Formula & Symmetry & System & Method & Calculated band gap E_g [eV] & expt. \\
\hline
monoclinic BaTe4O9 & C2/c & - & HSE06, corrected for spin-orbit coupling & 4.3 & - \\
orthorhombic CsSc(SeO3)2 & Pnma & r2SCAN-optimized structure & PBE0 & 6.6 & optical gap = 5.2 eV (298 K, UV-vis diffuse reflectance) \\